| formula | space group | system | method | remark | highest phonon wavenumber at q = 0 (without LO–TO splitting) [cm-1] | measured |
|---|---|---|---|---|---|---|
| F₆NNbO₂ | C2/m | - | SevenNet-l3i5+D3(BJ) (machine-learned potential) | doubtful: it relaxed to a cell whose proportions differ from the given one's by over 8%; without LO-TO splitting | 2454 | - |
| Xe | P6₃/mmc | at 4.5 GPa | r2SCAN+D3(BJ) | without LO-TO splitting | 102 | - |
| C₂₈H₁₆S₂ | P2₁/c | at 1.5 GPa | PET-OMAD-S+D3(BJ) (machine-learned potential) | without LO-TO splitting | 3155 | - |
| ScIrCoSn | F-43m | - | PET-OMat-S (machine-learned potential) | without LO-TO splitting | 247 | - |
| CaSi₂ | P4₃32 | - | r2SCAN meta-GGA | without LO-TO splitting | 457 | CaSi2 (layered Zintl phase, R-3m): highest zone-centre phonon 415 cm⁻¹ (powder, Raman spectroscopy) |
| LiAg2TaSe4 | P-42m | - | DFT (PBEsol) | without LO-TO splitting | 398 | - |
| BaIPb | R3̄m | - | vdW-DF3-opt1 | without LO-TO splitting | 118 | - |
| LaLuMgO₄ | Aem2 | - | SevenNet-l3i5+D3(BJ) (machine-learned potential) | without LO-TO splitting | 689 | - |
| C₇H₁₀O₅ | P2₁ | - | PET-MAD-S 1.6+D3(BJ) (machine-learned potential) | without LO-TO splitting | 3339 | - |
| CGa₂LaOs₂ | P4/mmm | - | PET-OMAD-S (machine-learned potential) | without LO-TO splitting | 514 | - |
| As₆Pb₆RaSr₂ | P3̄1m | - | PET-MAD-S 1.6 (machine-learned potential) | without LO-TO splitting | 159 | - |
| In₃O₂Y₉ | P3̄m1 | - | MACE-MPA-0 (machine-learned potential) | without LO-TO splitting | 292 | - |
| C₁₄H₈S₆ | P2₁/c | - | HSE06+D3(BJ) | doubtful: the cell isn't fully relaxed; without LO-TO splitting | 3284 | - |
| Al₂NiRu | P4/mmm | - | DFT (PBEsol) | without LO-TO splitting | 387 | - |
| Co₄FePt | P6/mmm | - | EAM (force field) | without LO-TO splitting | 313 | - |
| AsI₆KLi₂ | R3̄ | - | DFT (PBEsol) | without LO-TO splitting | 264 | - |
| Co₂NbRu₂W | Imm2 | - | SevenNet-0 (machine-learned potential) | without LO-TO splitting | 267 | - |
| hcp Ni | - | - | MACE-MPA-0 (machine-learned potential) | without LO-TO splitting | 284 | - |
| IrMgRhZr | P4̄2m | - | MACE-MPA-0 (machine-learned potential) | without LO-TO splitting | 324 | - |
| C₅H₅I₃GaN | P2₁/c | - | rVV10 | without LO-TO splitting | 3116 | - |
| Ag₄Pd₅ | C2/m | - | PET-OMAD-S (machine-learned potential) | without LO-TO splitting | 196 | - |
| AgHfZr | I4mm | - | DFT (PBEsol) | without LO-TO splitting | 187 | - |
| LaAgF4 | P4/mmm | - | PET-MAD-S 1.6 (machine-learned potential) | without LO-TO splitting | 364 | - |
| C₂CaO₆Sn | R3̄ | - | DFT (PBEsol) | without LO-TO splitting | 1410 | - |
| Cd₄In₃Mg | R3̄m | - | PET-OMat-S (machine-learned potential) | without LO-TO splitting | 123 | - |
| Ca₂O₅Sc₂ | P4/mmm | - | SevenNet-0 (machine-learned potential) | without LO-TO splitting | 736 | - |
| Mn₂O₃ | Ia3̄ | - | DFT (PBEsol) | without LO-TO splitting | 582 | - |
| AgInSe₄Zn₂ | Pm | - | DFT (PBEsol) | without LO-TO splitting | 230 | - |
| Cd₂S₂TeZn | P3m1 | - | DFT-LDA | without LO-TO splitting | 321 | - |
| FeMn₅ | Cmmm | - | MEAM (force field) | without LO-TO splitting | 202 | - |
| AlInPSb | P3m1 | - | DFT (PBEsol) | without LO-TO splitting | 404 | - |
| CoGeSiTi | Pmn2₁ | - | MACE-MPA-0 (machine-learned potential) | without LO-TO splitting | 329 | - |